Computed values

We ran MACE-MPA-0 (machine-learned potential) on MnFe2CoPt8 (Pmm2, No. 25) (remark: without LO-TO splitting) and found that its highest zone-center phonon is 202 cm-1.
When L10 NiFe (P4/mmm) (+2% uniaxial strain along [001]) is calculated with PBEsol (remark: without LO-TO splitting), the highest zone-center phonon is 290 cm-1.
When GeSi7 (Pmm2) is calculated with PET-OMAD-S (machine-learned potential) (remark: without LO-TO splitting), the highest zone-center phonon is 498 cm-1.
When BaPbTi2O6 (I4mm) (-1% biaxial strain in the (110) plane) is calculated with PBE (remark: without LO-TO splitting), the highest zone-center phonon is 787 cm-1.
We ran PBE+rVV10L on LiRh (P-6m2, No. 187) (remark: without LO-TO splitting) and found that its highest zone-center phonon is 432 cm-1.
We ran PET-OMat-S+D3(BJ) (machine-learned potential) on SnMoS4 (P-6m2, No. 187) (uniaxial strain ε = +1.5% along [0001]) (remark: without LO-TO splitting) and found that its highest zone-center phonon is 413 cm-1.
When AgAsNF (R3m, No. 160) is calculated with SevenNet-0+D3(BJ) (machine-learned potential) (remark: without LO-TO splitting), the highest zone-center phonon is 477 cm-1.
When Mg3P2 (P-3m1) is calculated with PBEsol (remark: without LO-TO splitting), the highest zone-center phonon is 339 cm-1.
When CdZn3O4 (P3m1, No. 156) is calculated with PBEsol (remark: without LO-TO splitting), the highest zone-center phonon is 561 cm-1.
We ran PBEsol on TaWSi4 (Cmmm) (-0.75% uniaxial strain along [001]) (remark: without LO-TO splitting) and found that its highest zone-center phonon is 403 cm-1.
We ran MACE-MPA-0 (machine-learned potential) on Zr3MoSi4 (Pm) (remark: without LO-TO splitting) and found that its highest zone-center phonon is 366 cm-1.
When TiSi5N8 (F-43m) is calculated with GFN1-xTB (tight binding) (remark: without LO-TO splitting), the highest zone-center phonon is 769 cm-1.
We ran r²SCAN on SrPtSb (P-6m2, No. 187) (at the lattice parameters of BaPtSb) (remark: without LO-TO splitting) and found that its highest zone-center phonon is 170 cm-1.
We ran PBEsol on ZrO2 (P42/nmc, No. 137) (P = 5 GPa) (remark: without LO-TO splitting) and found that its highest zone-center phonon is 665 cm-1. In experiments on ZrO2 (tetragonal, P42/nmc) at ambient pressure, the highest zone-centre phonon is 648 cm⁻¹ (powder, Raman spectroscopy).
We ran PET-MAD-S 1.6+D3(BJ) (machine-learned potential) on BiSbSeTe2 (Cm, No. 8) (remark: without LO-TO splitting) and found that its highest zone-center phonon is 191 cm-1.
When CuPt-ordered GaAlAs2 (P = 1 GPa) is calculated with MACE-MPA-0 (machine-learned potential) (remark: without LO-TO splitting), the highest zone-center phonon is 337 cm-1.
When 1T-TiSe2 (P-3m1, No. 164) (+1.6% (0001) biaxial strain) is calculated with rev-vdW-DF2 (remark: without LO-TO splitting), the highest zone-center phonon is 287 cm-1.
We ran r²SCAN on Al2AsN (P4/mmm, No. 123) (uniaxial strain ε = -3% along [100]) (remark: without LO-TO splitting) and found that its highest zone-center phonon is 481 cm-1.
We ran GFN1-xTB (tight binding) on InGaPAs (P3m1, No. 156) ((0001) biaxial strain, ε_∥ = -2.4%, ε_⊥ = 0) (remark: without LO-TO splitting) and found that its highest zone-center phonon is 345 cm-1.
We ran PBEsol on GaAlAsSb (Pmm2, No. 25) (at the lattice parameters of GaAlPSb) (remark: without LO-TO splitting) and found that its highest zone-center phonon is 365 cm-1.
When NiO (Fm-3m) (at 15 GPa) is calculated with MACE-MPA-0 (machine-learned potential) (remark: without LO-TO splitting), the highest zone-center phonon is 343 cm-1. In the lab, NiO (Fm-3m) shows a highest zone-centre phonon of 399 cm⁻¹ (at room temperature, by infrared reflectivity, on a single crystal).
We ran PBEsol on InGaAl2N4 (P-42m, No. 111) (+0.5% (001) biaxial strain) (remark: without LO-TO splitting) and found that its highest zone-center phonon is 664 cm-1.
We ran PBE on a sheet of GeSb2Se4 (remark: without LO-TO splitting) and found that its highest zone-center phonon is 213 cm-1.
We ran PET-MAD-S 1.6 (machine-learned potential) on BC2As (Pmm2) (+2% biaxial strain in the (100) plane) (remark: without LO-TO splitting) and found that its highest zone-center phonon is 978 cm-1.
We ran PET-OMAD-S (machine-learned potential) on MoH (P42/mmc, No. 131) (remark: without LO-TO splitting) and found that its highest zone-center phonon is 1597 cm-1.
We ran PET-OMat-S (machine-learned potential) on BiFeTa2O8 (Cm) (remark: without LO-TO splitting) and found that its highest zone-center phonon is 811 cm-1.
We ran PBEsol on PbFCl-type SrFCl (remark: without LO-TO splitting) and found that its highest zone-center phonon is 311 cm-1.
When HgZnSeTe (R3m, No. 160) (uniaxial strain ε = +1% along [11-20]) is calculated with Stillinger-Weber (force field) (remark: without LO-TO splitting), the highest zone-center phonon is 290 cm-1.
When ScGaAl2N4 (Pm, No. 6) (+3% (010) biaxial strain) is calculated with PBEsol (remark: without LO-TO splitting), the highest zone-center phonon is 686 cm-1.
We ran MACE-MPA-0 (machine-learned potential) on L12 Pd3Sn (remark: without LO-TO splitting) and found that its highest zone-center phonon is 189 cm-1.
We ran PBE on InGa3O6 (R3, No. 146) (uniaxial strain ε = -1.2% along [0001]) (remark: without LO-TO splitting) and found that its highest zone-center phonon is 632 cm-1.
When WVN2 (P-3m1, No. 164) is calculated with PBEsol (remark: without LO-TO splitting), the highest zone-center phonon is 636 cm-1.